Calculated properties

With HSE06, we obtain for Cs2ScI5 (P4/mmm) (+1.5% uniaxial strain along [001]) a unit-cell edge length a of 8.438 Å, a c of 5.866 Å, a density of 3.758 g/cm³, an average nearest-neighbor distance ⟨dNN⟩ of 3.203 Å, a minimum distance from I to its nearest neighbors of 2.865 Å and a longest I–neighbour distance in the first coordination sphere of 2.933 Å.

With r2SCAN+rVV10, we obtain for carbon diselenide (P4_2/mnm) (at 1.5 GPa) a unit-cell edge length a of 5.183 Å, a c of 5.758 Å, a density of 3.650 g/cm³, an average nearest-neighbor distance ⟨dNN⟩ of 1.688 Å, a minimum distance from Se to its nearest neighbors of 1.688 Å and a longest Se–neighbour distance in the first coordination sphere of 1.688 Å.

With r2SCAN, we obtain for Cu2HgSnSSe3 (Cm) a unit-cell edge length a of 8.189 Å, a lattice parameter b of 8.207 Å, a c of 6.979 Å, a density of 6.231 g/cm³, an average nearest-neighbor distance ⟨dNN⟩ of 2.400 Å and a conventional unit cell angle β of 125.6 degrees.

Calculations on MnPtCu2 (P4/mmm) (at 2.5 GPa) with PBEsol yield a unit-cell edge length a of 3.718 Å, a c of 3.688 Å, a density of 12.28 g/cm³, an average nearest-neighbor distance ⟨dNN⟩ of 2.619 Å, a minimum distance from Mn to its nearest neighbors of 2.619 Å and a longest Mn–neighbour distance in the first coordination sphere of 2.629 Å.

With rVV10, we obtain for C20H18F2N2O4 (P-1) (at 1 GPa) a unit-cell edge length a of 7.369 Å, a lattice parameter b of 10.77 Å, a c of 10.96 Å, a density of 1.688 g/cm³, an average nearest-neighbor distance ⟨dNN⟩ of 1.184 Å and a minimum distance from O to its nearest neighbors of 1.045 Å.

With r2SCAN, we obtain for nickel orthosilicate spinel a unit-cell edge length a of 8.043 Å, a density of 5.349 g/cm³ and an average nearest-neighbor distance ⟨dNN⟩ of 1.772 Å. Measurements on Ni2SiO4 (Fd-3m) find a = 8.044 Å (single crystal, 296 K, single-crystal X-ray diffraction at 23 C) and a density of 5.348 g/cm³ (γ (spinel), 296 K, X-ray diffraction).

With r2SCAN, we obtain for hcp Ru (P63/mmc) a unit-cell edge length a of 2.709 Å, a c of 4.264 Å, a density of 12.39 g/cm³ and an average nearest-neighbor distance ⟨dNN⟩ of 2.644 Å. When it is measured, a = 2.71, c = 4.28 Å (hcp, 298 K) and the density is 12.41 g/cm³ (hcp, 298 K, uncertain).

Calculations on MgLaPd2 (R-3m) with r2SCAN yield a unit-cell edge length a of 4.535 Å, a c of 14.66 Å, a density of 7.174 g/cm³ and an average nearest-neighbor distance ⟨dNN⟩ of 2.801 Å.